| Compound | Symmetry | Case | experiment | Method | Remark | Result |
|---|---|---|---|---|---|---|
| Si2GeSn | R3m | antimony at the tin position (Sb_Sn) (site 1 of 2), 1 in 8 | - | DFT-HSE06 | - | calculated widest gap near the Fermi level 0.581 eV; calculated gap between filled and empty levels 0.000 eV |
| SrCaSSe | R3m | - | - | DFT (LDA) | - | calculated widest gap near the Fermi level 1.999 eV; calculated gap between filled and empty levels 1.999 eV |
| Mg2AgInS4 | I-42m | bismuth at the magnesium position (Bi_Mg), 1 in 10 | - | r²SCAN+rVV10 | doubtful: the moment doesn't fit the electron count, so bands are partly filled on this k-mesh | calculated widest gap near the Fermi level 2.039 eV; calculated gap between filled and empty levels 0.000 eV |
| RbVP2S7 | C2 | antimony at the sulfur position (Sb_S) (site 2 of 4), 1 in 28 | - | DFT-r2SCAN | - | calculated widest gap near the Fermi level 0.649 eV; calculated gap between filled and empty levels 0.649 eV |
| LiZrNiIn | F-43m | - | - | DFT (LDA) | - | calculated widest gap near the Fermi level 0.671 eV; calculated gap between filled and empty levels 0.671 eV |
| SiBi4Te7 | P-3m1 | - | - | DFT (LDA) | - | calculated widest gap near the Fermi level 0.206 eV; calculated gap between filled and empty levels 0.206 eV |
| hexagonal CdS | - | - | band gap 2.42 eV (wurtzite, at Γ) | DD-RSH-CAM | - | calculated widest gap near the Fermi level 2.796 eV; calculated gap between filled and empty levels 2.796 eV |
| InWO4F | C2/m | neutral oxygen-site vacancy (V_O) (site 1 of 3), 42-atom cell | - | DFT-r2SCAN | - | calculated widest gap near the Fermi level 3.404 eV; calculated gap between filled and empty levels 3.404 eV |
| gamma-Ba4Ta2O9 | P63/m | - | - | DFT-HSE06 | - | calculated widest gap near the Fermi level 5.589 eV; calculated gap between filled and empty levels 5.589 eV |
| Ga4AlP2As3 | P1 | neutral phosphorus-site vacancy (V_P) (next to 4 Ga), 30-atom cell | - | DFT-HSE06 | - | calculated widest gap near the Fermi level 0.490 eV; calculated gap between filled and empty levels 0.000 eV |
| CdZn3STe3 | Pm | bromine at the tellurium position (Br_Te) (site 3 of 6), 1 in 12 | - | DFT-PBEsol | - | calculated widest gap near the Fermi level 0.637 eV; calculated gap between filled and empty levels 0.000 eV |
| pyrite-type SnO2 | Pa-3 | molybdenum at the tin position (Mo_Sn), 6.25% Mo | undoped SnO2 (rutile, P42/mnm): band gap 3.8 eV (powder, UV-vis-NIR diffuse reflectance) | DFT-r2SCAN | - | calculated widest gap near the Fermi level 1.552 eV |